According to PBEsol, TiCs2Cl2Br4 (space group I4/mmm) (remark: doubtful) has a harmonic mean of the directional hole effective masses of 1.075 m_e. At the PBEsol level, NbPb2AlO6 (space group Amm2) shows a calculated E_g of 1.33 eV. According to mBEEF, Ta3WTe8 (space group P-6m2) (remark: doubtful: it includes the strain energy of another functional's geometry) has a formation energy from the elements of -0.24 eV atom⁻¹. At the LDA level, fcc Ar (space group Fm-3m) shows a mean atomic volume of 30.0 Å³ per atom. As measured, Sn4Pt (Ccce) has a = 6.421, b = 11.359, c = 6.377 Å (orthorhombic Sn4Pt type, single crystal, 300 K, Ccca setting, single-crystal X-ray diffraction, on the paper's own axes). At the r²SCAN level, Sn4Pt (space group Ccce) shows an a of 6.460 Å, a lattice parameter b of 11.46 Å, a cell length c of 6.459 Å, a density of 9.305 g/cm³, a mean distance to the closest neighbouring atom of 2.801 Å and a minimum distance from Pt to its nearest neighbors of 2.801 Å. According to LDA, Sn2CoRhBa (space group P4/nmm) (lattice fixed to that of BaRhIrSn2) (remark: doubtful) has an electronic density of states near the Fermi level (within about 0.2 eV) of 0.928 states/eV per atom. At the GAM level, VMnCoPt (space group Pmmm) (remark: doubtful) shows a calculated E_g of 0.00 eV. At the r2SCAN+rVV10 level, Sn2CdMgO4 (space group Pmm2) shows an electron effective mass of 0.40 m_e. At the rVV10 level, In2PbCl2Br2 (space group C2/m) (+2.4% biaxial strain in the (001) plane) shows an electron effective mass of 0.47 m_e. At the HSE06 level, ThSi2-type YSi2 (space group I41/amd) (+2.4% isotropic strain within the (001) plane) shows an electronic density of states near the Fermi level (within about 0.2 eV) of 0.358 states/eV per atom, an energy relative to the unstrained structure of 4.660 meV/atom and an average in-plane stress (σ_xx + σ_yy)/2 (tensile > 0) of 1.730 GPa. At the SevenNet-l3i5 (machine-learned potential) level, Ag2Y3La (space group P4/mmm) shows a mean atomic volume of 28.1 Å³ per atom. According to optPBE-vdW, Sn2HgZnCu4Se6Te2 (space group Cm) has a mean atomic volume of 26.6 Å³ per atom.